Calculated properties

KInP2S7 (C2) by DFT-PBEsol -> V/N 24.7 Å³ per atom; vs lab value: volume = 24.74 Å³/atom (diffraction)
RbIF2 (R-3m) by DFT-PBEsol -> computed energy band gap 2.50 eV
WTeMoO9 (P3m1) by PBE0@PBE -> computed lowest direct bandgap 3.941 eV
hexagonal molybdenum phosphide by DFT-PBE (remark: without LO-TO splitting) -> highest phonon wavenumber at q = 0 (without LO–TO splitting) 398 1/cm; vs lab value: highest zone-centre phonon = 409 cm⁻¹ (single crystal, Raman at room temperature)
ordered In0.25Ga0.75N (P3m1) by PET-OMat-S (machine-learned potential) -> shear modulus (VRH average) 86.27 GPa, polycrystalline Young's modulus (Hill) 216.4 GPa, C11 265.0 GPa, C12 89.26 GPa, C13 74.24 GPa, C33 318.2 GPa
Rb4FeGe2O7 (P-1) by DFT-r2SCAN -> computed k-mesh bandgap (can be wider than the actual bandgap, values under 0.1 eV given as 0) 1.83 eV
W (Im-3m), -0.5% biaxial strain in the (110) plane by EAM (force field) -> V/N 15.4 Å³ per atom; vs lab value: unstrained W (Im-3m): volume = 15.85 Å³/atom (diffraction)
rock-salt zirconium mononitride (Fm-3m), (001)-plane biaxial strain: -3% by DFT-PBEsol (remark: without LO-TO splitting) -> highest phonon wavenumber at q = 0 (without LO–TO splitting) 588 1/cm
BaSnO2 (P4mm), -2.25% biaxial strain in (001), no Poisson relaxation by DFT-PBEsol -> computed energy band gap 1.04 eV
L12 Pt3Fe (Pm-3m) by DFT-r2SCAN (remark: not the ground state) -> magnetic moment per atom 1.19 μ_B/atom; vs lab value: Pt3Fe (disordered, Fm-3m): saturation moment per atom = 1 μB (disordered by plastic deformation, 24.9 at.% Fe)
ordered Hf0.5Zr0.5O2 (P-4m2) by PW91 (remark: doubtful) -> mh* (harmonic average over directions) 1.269 m_0
RuNi3GeSi3 (Pm) by DFT-PBEsol -> ⟨d⟩ from the Ru site to its 10 NNs 2.571 Å
Mn3Sb (Pm-3m) by SevenNet-l3i5 (machine-learned potential) -> formation energy 0.03 eV per atom
CaTiO2Te (P4/mmm) by MACE-MPA-0 (machine-learned potential) (remark: without LO-TO splitting) -> highest phonon wavenumber at q = 0 (without LO–TO splitting) 350 1/cm
CaIn2Te4 (I-4) by AM05 -> Debye temperature derived from elastic moduli 117.6 K
Ni3SnPbS2 (R-3m), +3% biaxial strain in (0001), no Poisson relaxation by DFT-r2SCAN -> electronic DOS in a window of about ±0.2 eV centered on the Fermi energy 0.485 states/eV per atom, strain-induced change in total energy 14.61 meV atom⁻¹, ⟨σ∥⟩ (tension positive) 4.227 GPa
Al3AsSb2 (P3m1), uniaxial strain ε = -3% along [11-20] by DFT-PBE (remark: doubtful: the gap is so narrow that the bands may be crossed or inverted) -> computed energy band gap 0.05 eV
FeO (ferrous oxide) (Fm-3m), initially in the B1 phase by MACE-MPA-0 (machine-learned potential) -> V/N 11.1 Å³ per atom; vs lab value: volume = 10.12 Å³/atom (298 K, diffraction)
alpha-Sr2VO4 (I4/mmm) by DFT-PBE -> unit-cell edge length a 3.837 Å, unit-cell parameter c 12.78 Å, ρ_calc 5.120 g/cc, avg. NN distance rNN 2.115 Å; vs lab value: a = 3.837, c = 12.543 Å (powder, 280 K, high-resolution synchrotron XRD)
Sr6GeN2S (P4/mmm) by DFT-PBEsol -> V/N 25.8 Å³ per atom
ReMoS4, 2D form, -0.8% in-plane uniaxial strain perpendicular to the shortest lattice vector by DFT-r2SCAN -> electronic DOS in a window of about ±0.2 eV centered on the Fermi energy 0.478 states/eV per atom
FeMnPdNi (Pmmm) by MACE-MPA-0 (machine-learned potential) (remark: without LO-TO splitting) -> highest phonon wavenumber at q = 0 (without LO–TO splitting) 248 1/cm
C54 TiSi2 (Fddd), -1.6% biaxial strain in the (010) plane by DFT-PBE -> unit-cell edge length a 4.729 Å, b-axis length 8.290 Å, unit-cell parameter c 8.420 Å, ρ_calc 4.187 g/cc, avg. NN distance rNN 2.504 Å, shortest Ti–X distance (X in the first shell) 2.519 Å; vs lab value: TiSi2 (Fddd): a = 4.8, b = 8.27, c = 8.55 Å (quoted from Rosenkranz and Frommeyer, on the paper's own axes); unstrained TiSi2 (Fddd): density = 4.12 g/cm³ (X-ray density)
Au2TiMoO6 (P4/mmm), cell parameters taken from Ag2TiMoO6 by DFT-PBE (remark: doubtful) -> electronic DOS in a window of about ±0.2 eV centered on the Fermi energy 0.221 states/eV per atom